First-principles data

Task: estimate the sX-LDA result for Cl3 F1 (space group #36).
Answer: calculated lowest direct band-gap energy E_dir 4.259 eV

Task: estimate the r²SCAN+rVV10 result for Au1 Br4 Tl1 (space group #12) (-1.5% (010) biaxial strain).
Answer: unit-cell edge length a 7.609 Å, lattice parameter b 12.97 Å, lattice parameter c 4.094 Å, D_calc 6.293 g cm⁻³, average nearest-neighbor distance 2.602 Å and shortest Au nearest-neighbour distance 2.451 Å

As measured, unstrained Li3 N1 (P6/mmm) has a volume of 11.36 Å³/atom (diffraction).
Task: estimate the BEEF-vdW result for Li3 N1 (space group #221) (uniaxially strained by +1% along [001]).
Answer: mean atomic volume 14.6 A^3/atom

Task: estimate the DFT-r2SCAN result for C3 Nb3 W1 (space group #160).
Answer: electron-phonon resistivity at 300 K 41.8 μΩ-cm